Calculated properties

ordered In₀.₄Ga₀.₆As₀.₆Sb₀.₄ [#160], sulfur-on-arsenic substitution (site 1 of 3), dopant: S, 11.1%; PBEsol+D3(BJ); theoretical gap between filled and empty levels: 0.000 eV
SiGe [P2/m], C substituting for Ge (next to 1 Ge and 3 Si), 1 in 12; RPBE (remark: doubtful: it includes the strain energy of another functional's geometry); substitution energy: 2.05 eV
zinc-blende ZnS [#216], (110)-oriented surface, 9.6-Å-thick slab; DFT-PBE; electron affinity: 3.72 eV [observed: electron affinity 3.8 eV ((110) face, photoemission ionisation energy minus band gap)]
SrGe₂ [#164], barium-on-strontium substitution, substituted fraction x = 1/9; DFT-PBE; substitution energy: -0.01 eV
wurtzite AlN [#186], (101̄0)-oriented surface, 10.7-Å-thick slab; PBE+D3; electron affinity: 2.75 eV [observed: AlN (wurtzite, P63mc): electron affinity 1.9 eV (298 K)]
ordered Zr₀.₂₅Ti₀.₇₅Si₂ [#21], neutral missing titanium atom (10-fold site), supercell of 36 atoms; DFT-r2SCAN; density of states within about 0.4 eV of the Fermi level: 0.373 states/eV per atom
AgCu₂Sn [#187], (112̄0)-oriented surface, 6.1-Å-thick slab; DFT-PBEsol (remark: doubtful: the cells may differ in a second way, such as a distortion that only some of them made, so their differences needn't come from the stated change); density of states within about 0.2 eV of the Fermi level: 0.469 states/eV per atom
cristobalite-type BAsO₄ [#82], neutral missing boron atom, supercell of 30 atoms; DFT-r2SCAN; mean outward shift of the defect site's first shell of neighbours: -0.086 Å; largest shift of a host atom: 0.709 Å